First-principles data

Li2RhIn (space group No. 216) | r2SCAN | calculated VBM–CBM gap 0.0 eV
(110)-oriented Ti3Ga2N surface (space group No. 213) | r2SCAN | surface energy σ 1.9 J m-2
Nb5Ni4P4 (space group I4/m) | r2SCAN | net magnetization 0.0 μB per atom
Sr2Pd6Ge (space group C2/m), interstitial F | r2SCAN | binding energy Eb of one inserted F atom 2.95 eV | relaxation volume Ω_rel of an interstitial fluorine atom 8.0 Å³ | change in total magnetic moment of the cell on adding one F atom 0.00 Bohr magnetons
(110)-oriented double perovskite Ca2CrTaO6 surface | r2SCAN | surface energy σ 1.5 J m-2
Mo2AlGe3 (space group No. 1) | r2SCAN | minimum swap energy ΔE_swap over pairs of unlike atoms -0.13 eV
Ba6Ca2Ru3TaO18 (space group No. 156) | r2SCAN | E_form -2.6 eV per atom
CaNb2O4 (space group No. 57) | HSE06 | calculated VBM–CBM gap 2.1 eV
M'-type lutetium tantalate | HSE06 | calculated minimum direct band gap 6.10 eV | bandgap calculated with spin–orbit coupling (SOC) 5.72 eV
CdSnBi2 (space group No. 122) | r2SCAN+rVV10 | net magnetization 0.0 μB per atom
SrRhGa4Ge2 (space group No. 123) | r2SCAN | average volume per atom 19 Å^3/atom
Nb4GaB (space group No. 63) | r2SCAN | average volume per atom 15 Å^3/atom
orthorhombic ruthenium diboride | r2SCAN | shear modulus 181 GPa | Young's modulus 451 GPa; vs expt.: Young's modulus = 366 GPa (polycrystal, nanoindentation)
ordered TiSn0.25Si1.75 (space group No. 2) | r2SCAN | shear modulus 97 GPa | Young's modulus 230 GPa
RbLiCdO2 (space group C2/m) | r2SCAN | average volume per atom 16 Å^3/atom
(151)-oriented Al5Ge surface (space group No. 65) | r2SCAN | surface energy σ 0.8 J m-2
Mo3Se4 (space group No. 148) | r2SCAN | density ρ 6.44 g cm⁻³ | decomposition energy (negative if stable) 38 meV atom⁻¹ | cohesive energy of the solid 4.46 eV per atom | density of states at the Fermi energy 0.49 per eV per atom; vs expt.: density = 6.8 g/cm³ (X-ray density from lattice parameters)
(130)-oriented LaNi4Si surface (space group No. 65), non-spin-polarized | r2SCAN | surface energy σ 1.7 J m-2
ScPtAl (space group No. 62) | r2SCANh | E_form -1.3 eV per atom
AgZnInTe3 (space group No. 8) | derived from HSE06, and from the study of doping limits (r2SCAN, against HSE06's band edges) | width of the Fermi-level window between the doping limits 0.86 eV
YP5 (yttrium pentaphosphide) (space group No. 11), (110) face | r2SCAN | surface energy σ 0.8 J m-2
chalcopyrite TlCuS2 | r2SCAN | density ρ 6.19 g cm⁻³ | decomposition energy (negative if stable) 1 meV atom⁻¹ | cohesive energy of the solid 3.28 eV per atom | density of states at the Fermi energy 0.02 per eV per atom; vs expt.: density = 6.32 g/cm³ (chalcopyrite)
(110)-oriented Fe5Ni4 surface (space group No. 139) | r2SCAN | surface energy σ 2.4 J m-2
HfTaFe4 (space group No. 164) | r2SCAN | density ρ 11.52 g cm⁻³ | decomposition energy (negative if stable) 13 meV atom⁻¹ | cohesive energy of the solid 5.65 eV per atom | density of states at the Fermi energy 0.70 per eV per atom